Calculated properties

According to rMS-RPBEl, CeAg3Bi2 [#164] has a D(E) averaged from about 0.2 eV below to about 0.2 eV above E_F of 1.206 states/eV per atom, a spin polarisation in the vicinity of the Fermi level of 94.96 % and a maximum site-projected spin moment of 0.947 Bohr magnetons.

According to HSE, YNiAl4Si2 [#166] has a D(E) averaged from about 0.2 eV below to about 0.2 eV above E_F of 0.172 states/eV per atom.

At the HSE level, Cd3Sn3S4Se2 [C2/m] (on the lattice of Pb3Sn3S4Se2) shows a theoretical smallest valence-to-conduction band gap at the same k-point of 1.080 eV.

According to r2SCAN+rVV10, ordered Hf0.75Ti0.25Se2 [#166] (P = 6 GPa) has a D(E) averaged from about 0.4 eV below to about 0.4 eV above E_F of 0.136 states/eV per atom.

According to r²SCAN, Nb3Co2Rh [Cm] (at 12 GPa) has a D(E) averaged from about 0.4 eV below to about 0.4 eV above E_F of 0.964 states/eV per atom.

According to r²SCAN, ordered LaHg3Si0.5Ge0.5 [#38] has a heat of formation of -0.32 eV atom⁻¹.

At the PET-OMAD-S (machine-learned potential) level, Sr2HgGe [Fm-3m] shows a volume per atom of 28.6 Å³ per atom.

According to SevenNet-l3i5 (machine-learned potential), PtCd7 [#225] has an isotropic aggregate V_P of 2.908 km/s, a shear sound speed (polycrystalline) of 0.799 km/s and a θ_D^el of 99.38 K.

At the vdW-DF-C09 level, Sc4In3N7 [#107] (remark: doubtful: the gap is so narrow that the bands may be inverted) shows a hole effective mass (harmonic mean over directions) of 0.722 m_0.

According to HSE, Au2CuIn [I4/mmm] has a D(E) averaged from about 0.2 eV below to about 0.2 eV above E_F of 0.225 states/eV per atom and an average Fermi velocity of 16.02 10⁵ m/s.

According to vdW-DF-cx, ordered WS1.5Se0.5 [#156] (remark: doubtful: it includes the strain energy of another functional's geometry) has a heat of formation of -0.88 eV atom⁻¹.

At the HSE level, Hf3Mn2Ag [#123] (P = 15 GPa) shows a D(E) averaged from about 0.2 eV below to about 0.2 eV above E_F of 0.361 states/eV per atom.

At the GGA-PBEsol level, Ga2Al4P5As [#8] ((001) in-plane biaxial strain of +3%) shows a theoretical E_gap of 1.11 eV.

According to r²SCAN, ordered In1.25Ga0.25Al0.5NAs [#6] has a heat of formation of -0.26 eV atom⁻¹.

According to mBEEF, La6IrO12 [R-3] (+1% biaxial strain in the (0001) plane) has a net spin moment of 0.16 Bohr magnetons per atom.

At the r²SCAN level, ordered Cs1.5Rb0.5Se [#115] shows a heat of formation of -1.28 eV atom⁻¹.

At the GW (G₀W₀@r2SCAN) level, Pb2ZrSnO6 [#25] ((001) in-plane biaxial strain of -1%) (remark: doubtful: the step to a band edge, which was taken from another method's bands, may not hold here) shows a theoretical E_gap of 3.47 eV.

At the r²SCAN level, Al2W2O7 [#12] shows a D(E) averaged from about 0.4 eV below to about 0.4 eV above E_F of 0.248 states/eV per atom.

At the HSE level, Pb3CdSSe3 [Imm2] (+2% uniaxial strain along [100], other dimensions held) shows a theoretical smallest valence-to-conduction band gap at the same k-point of 1.604 eV and a hole effective mass (harmonic mean over directions) of 0.242 m_0.

Experimentally, unstrained GdCuSi (AlB2 type, P6/mmm) has a saturation moment per atom of 2.3 μB. According to r²SCAN, GdCuSi [#194] ((10-10) in-plane biaxial strain of -3%) has a net spin moment of 2.36 Bohr magnetons per atom.

At the rVV10 level, C6H6N4O2 [#2] ((001) in-plane biaxial strain of +3%) (remark: doubtful) shows a conduction-band effective mass of 3.92 m_0.

In the lab, Sr2AlTaO6 (Fm-3m) shows a = 7.795 Å (polycrystal). According to r²SCAN, double perovskite strontium aluminum tantalate has a length of lattice vector a of 7.794 Å, a density of 6.721 g/cm^3, a mean nearest-neighbor separation of 2.089 Å, a distance from aluminum to the closest atom in its first coordination shell of 1.913 Å and a largest Al–ligand distance in the first coordination shell of 1.913 Å.

At the DFT-LDA level, Ge3Bi2Te6 [#160] (P = 4 GPa) shows a D(E) averaged from about 0.4 eV below to about 0.4 eV above E_F of 0.263 states/eV per atom.

At the r²SCAN level, rubidium hexafluororuthenate(V) [#166] shows a theoretical E_gap of 2.00 eV.